Calculated properties

ScMoF6 in P4/mmm was studied in PBE, where its largest atomic magnetic moment equals 1.59 μB, its saturation magnetisation μ_0M_s equals 0.00 T and its lowest energy among non-FM spin configurations, referenced to FM equals -179 meV per magnetic atom.
Ir₂CoGdB₂ in P6₂22 was studied in r2SCAN (remark: the magnetic order is undecided), where its largest atomic magnetic moment equals 7.10 μB, its saturation magnetisation μ_0M_s equals 0.95 T, its unsigned degree of spin polarisation at E_F equals 12 % and its lowest energy among non-FM spin configurations, referenced to FM equals -15 meV per magnetic atom.
Within LDA, Co₂LaAs₂ in I4/mmm is found to have a largest atomic magnetic moment of 0.67 μB, a saturation magnetisation μ_0M_s of 0.21 T, an unsigned degree of spin polarisation at E_F of 11 % and a lowest energy among non-FM spin configurations, referenced to FM of 7 meV per magnetic atom. Experiment gives it a saturation moment per atom of 0.2 μB (single crystal, 2 K, magnetization against field).
Within r2SCAN, Co₂Y₂I in P6₃/mmc (remark: the magnetic order is undecided) is found to have a largest atomic magnetic moment of 1.68 μB, a saturation magnetisation μ_0M_s of 0.28 T, an unsigned degree of spin polarisation at E_F of 17 % and a lowest energy among non-FM spin configurations, referenced to FM of 3 meV per magnetic atom.
Within r2SCAN+U, Mn₆LaO₁₂ in R-3 is found to have a largest atomic magnetic moment of 3.36 μB, a saturation magnetisation μ_0M_s of 1.23 T and a lowest energy among non-FM spin configurations, referenced to FM of 14.1 meV per magnetic atom.
Within r2SCAN+U, NbCoCl₆ in P312 (remark: the magnetic order is undecided) is found to have a largest atomic magnetic moment of 2.65 μB, a saturation magnetisation μ_0M_s of 0.00 T and a lowest energy among non-FM spin configurations, referenced to FM of 0.0 meV per magnetic atom.
Within r2SCAN+U, Co₂LiO₃ in C2/m is found to have a largest atomic magnetic moment of 2.57 μB, a saturation magnetisation μ_0M_s of 0.00 T and a lowest energy among non-FM spin configurations, referenced to FM of -24 meV per magnetic atom.
Within PBE, MnNiF₄ in Cmmm is found to have a largest atomic magnetic moment of 4.09 μB, a saturation magnetisation μ_0M_s of 0.47 T and a lowest energy among non-FM spin configurations, referenced to FM of -102 meV per magnetic atom.
V₂O₅P in I4₁/amd was studied in r2SCAN+U, where its largest atomic magnetic moment equals 1.92 μB, its saturation magnetisation μ_0M_s equals 0.65 T and its lowest energy among non-FM spin configurations, referenced to FM equals 5 meV per magnetic atom. In experiments on V2O5P (C2/c), the ordered moment is 1.2 μB (single crystal, for V, 4 K, single-crystal neutron diffraction). In experiments on VP0.5O2.5 (alloy, C2/c), the saturation moment per atom is 0.0775 μB (2 K, magnetisation).
PbTiSc in I4/mmm was studied in PBE, where its largest atomic magnetic moment equals 0.89 μB, its saturation magnetisation μ_0M_s equals 0.24 T, its unsigned degree of spin polarisation at E_F equals 18 % and its lowest energy among non-FM spin configurations, referenced to FM equals 1 meV per magnetic atom.
Within r2SCAN, MgPaF6 in I4/m (remark: the magnetic order is undecided) is found to have a largest atomic magnetic moment of 0.79 μB, a saturation magnetisation μ_0M_s of 0.08 T and a lowest energy among non-FM spin configurations, referenced to FM of 0.0 meV per magnetic atom.
Sn₂CuCoSc₂ in P3m1 was studied in r2SCAN, where its largest atomic magnetic moment equals 1.53 μB, its saturation magnetisation μ_0M_s equals 0.00 T, its unsigned degree of spin polarisation at E_F equals 0.0 % and its lowest energy among non-FM spin configurations, referenced to FM equals -77 meV per magnetic atom.
MnCaO₃ in Pnma was studied in r2SCAN, where its largest atomic magnetic moment equals 2.41 μB, its saturation magnetisation μ_0M_s equals 0.00 T and its lowest energy among non-FM spin configurations, referenced to FM equals -42 meV per magnetic atom. Experimentally, it has an ordered moment of 2.75 μB (orthorhombic perovskite, for Mn).
Within PBE, FeCrB₂ in I4₁md is found to have a largest atomic magnetic moment of 1.50 μB, a saturation magnetisation μ_0M_s of 0.67 T, an unsigned degree of spin polarisation at E_F of 23 % and a lowest energy among non-FM spin configurations, referenced to FM of 15 meV per magnetic atom.
Within r2SCAN, KCoS2 in I-4m2 is found to have a largest atomic magnetic moment of 2.20 μB, a saturation magnetisation μ_0M_s of 0.00 T and an unsigned degree of spin polarisation at E_F of 0.0 %.
In₂ZrSc in P4/mmm was studied in r2SCAN, where its largest atomic magnetic moment equals 0.43 μB, its saturation magnetisation μ_0M_s equals 0.07 T, its unsigned degree of spin polarisation at E_F equals 21 % and its lowest energy among non-FM spin configurations, referenced to FM equals 0.0 meV per magnetic atom.
GdNi3IrB in C222 was studied in r2SCAN, where its largest atomic magnetic moment equals 7.06 μB, its saturation magnetisation μ_0M_s equals 1.01 T, its unsigned degree of spin polarisation at E_F equals 30 % and its lowest energy among non-FM spin configurations, referenced to FM equals 8 meV per magnetic atom.
Ni₂Mg₃F₁₂ in R3 was studied in r2SCAN+U (remark: the magnetic order is undecided), where its largest atomic magnetic moment equals 1.75 μB, its saturation magnetisation μ_0M_s equals 0.12 T and its lowest energy among non-FM spin configurations, referenced to FM equals 0.0 meV per magnetic atom.
Within r2SCAN, ScMnP in P4/nmm is found to have a largest atomic magnetic moment of 3.14 μB, a saturation magnetisation μ_0M_s of 0.76 T, an unsigned degree of spin polarisation at E_F of 57 % and a lowest energy among non-FM spin configurations, referenced to FM of 11 meV per magnetic atom.
Within r2SCAN, NiCsO₂ in C2/c (remark: the magnetic order is undecided) is found to have a largest atomic magnetic moment of 0.67 μB, a saturation magnetisation μ_0M_s of 0.13 T and a lowest energy among non-FM spin configurations, referenced to FM of 0.0 meV per magnetic atom.
Within r2SCAN, GaMn₂La₂Ge₃ in I-4m2 is found to have a largest atomic magnetic moment of 3.76 μB, a saturation magnetisation μ_0M_s of 0.00 T, an unsigned degree of spin polarisation at E_F of 1 % and a lowest energy among non-FM spin configurations, referenced to FM of -114 meV per magnetic atom.
Within r2SCAN, Ni6Fe3Si3O16 in Cm is found to have a largest atomic magnetic moment of 3.58 μB, a saturation magnetisation μ_0M_s of 0.00 T and a lowest energy among non-FM spin configurations, referenced to FM of -91 meV per magnetic atom.
Within r2SCAN+U, FeCrTeO6 in P-421m is found to have a largest atomic magnetic moment of 4.01 μB, a saturation magnetisation μ_0M_s of 0.00 T and a lowest energy among non-FM spin configurations, referenced to FM of -52 meV per magnetic atom.
MnNiSe₂ in Pmma was studied in r2SCAN+rVV10, where its largest atomic magnetic moment equals 4.19 μB, its saturation magnetisation μ_0M_s equals 0.00 T and its lowest energy among non-FM spin configurations, referenced to FM equals -97.1 meV per magnetic atom.
Within r2SCAN, OsNaK₂O₆ in Fmm2 is found to have a largest atomic magnetic moment of 0.79 μB, a saturation magnetisation μ_0M_s of 0.00 T and a lowest energy among non-FM spin configurations, referenced to FM of -1 meV per magnetic atom.
GdNaS₂ in R-3m was studied in r2SCAN, where its largest atomic magnetic moment equals 6.97 μB, its saturation magnetisation μ_0M_s equals 0.00 T and its lowest energy among non-FM spin configurations, referenced to FM equals -2 meV per magnetic atom. Experimentally, it has a saturation moment per atom of 1.8 μB (powder, 0.5 K, SQUID magnetometry).
VCrO₃F in Amm2 was studied in r2SCAN+U, where its largest atomic magnetic moment equals 2.39 μB, its saturation magnetisation μ_0M_s equals 0.75 T and its lowest energy among non-FM spin configurations, referenced to FM equals 18 meV per magnetic atom.
CoWCl5 in R3m was studied in r2SCAN+U, where its largest atomic magnetic moment equals 2.56 μB and its saturation magnetisation μ_0M_s equals 0.00 T.
Fe₃O₅ in C2/c was studied in r2SCAN+U, where its largest atomic magnetic moment equals 3.81 μB, its saturation magnetisation μ_0M_s equals 0.00 T, its unsigned degree of spin polarisation at E_F equals 0.0 % and its lowest energy among non-FM spin configurations, referenced to FM equals -139 meV per magnetic atom.
Mn₁₃Li₂Ge₅ in R3m was studied in PBE, where its largest atomic magnetic moment equals 2.95 μB, its saturation magnetisation μ_0M_s equals 0.24 T and its unsigned degree of spin polarisation at E_F equals 99 %.
LuFeGa5 in P4/mmm was studied in r2SCAN, where its largest atomic magnetic moment equals 2.02 μB, its saturation magnetisation μ_0M_s equals 0.00 T, its unsigned degree of spin polarisation at E_F equals 0.0 % and its lowest energy among non-FM spin configurations, referenced to FM equals -212 meV per magnetic atom.
Within r2SCAN, PdGdKO₃ in C2/m is found to have a largest atomic magnetic moment of 6.85 μB, a saturation magnetisation μ_0M_s of 0.00 T and a lowest energy among non-FM spin configurations, referenced to FM of -2 meV per magnetic atom.